DFT results

## tetragonal CuScGeS4 (I-4, tetragonal)
PET-OMat-S (machine-learned potential) results
ΔH_f: -0.8 eV/atom

## tetragonal CdZn3Te4 (P-4m2, tetragonal)
DFT (r2SCAN) results
ε(0): 11

## VInSbF6 (P3)
N12-SX results
calculated E_gap: 2.4 eV

## rock-salt zinc monoxide (Fm-3m, cubic), -0.5% strain applied along the [001] axis
rigid-ion Morse (force field) results
V/N: 9 A^3/atom
measured: unstrained ZnO (P63mc): volume = 11.80 Å³/atom (diffraction)

## monoclinic LuWO4 (P2/c, monoclinic), (010) in-plane biaxial strain of +1.6%
r2SCAN+D3(BJ) results
N(E) within ~0.4 eV of E_F: 0.426 states/eV per atom
ΔE vs. the undeformed cell: 5.576 meV per atom
average in-plane stress (tensile positive): 4.667 GPa

## trigonal Gd3Te2Se (P-3m1, trigonal)
hybrid DFT (HSE06) results
remark: not the ground state
magnetic moment per atom: 3.7 μ_B/atom

## ZrSn2S5Se (P3m1)
rVV10+SOC results
calculated lowest direct band-gap energy E_dir: 0.834 eV

## tetragonal MgTa2Sn (P4/mmm, tetragonal)
DFT (PBEsol) results
bulk resistivity × MFP, c direction: 13.30 10⁻¹⁶ Ω m²

## rhombohedral In4AlP4Sb (R3m, rhombohedral)
DFT (r2SCAN) results
V/N: 26 A^3/atom

## tetragonal Cu2CaCl4 (P-42m, tetragonal)
DFT (r2SCAN) results
V/N: 25 A^3/atom

## monoclinic InSbF6 (C2/m, monoclinic), sheared by +0.75% between the [100] and [010] axes
DFT (PBEsol) results
average high-frequency dielectric constant: 2.787
direction-averaged n(0): 1.669

## cubic CuSnBi (F-43m, cubic)
hybrid DFT (HSE06) results
softest optical mode frequency at q = 0 (negative if unstable): 61.31 cm-1

## tetragonal AgInSiS4 (I-4, tetragonal)
DFT (PBEsol) results
remark: without LO-TO splitting
highest Γ-point phonon frequency: 501 cm-1

## tetragonal SnPbTi2O6 (I4mm, tetragonal)
LDA+U results
harmonic average of the effective mass of holes over crystal directions: 0.616 m_0

## 1T-HfS2 (P-3m1)
rVV10 results
softest optical mode frequency at q = 0 (negative if unstable): 137.2 cm-1
mean phonon thermal conductivity κ_ph at a temperature of 300 K: 10.62 W/m·K
300 K lattice thermal conductivity (LTC) transverse to the c axis: 14.40 W/m·K
orientation-averaged phonon thermal conductivity at room temperature for isotopically pure material: 10.68 W/m·K

## trigonal Zn2STe (P3m1, trigonal), +3% strain applied along the [11-20] axis
GW (G0W0 from HSE06) results
calculated E_gap: 1.7 eV
measured: unstrained ZnS0.5Te0.5 (alloy): band gap = 2.36 eV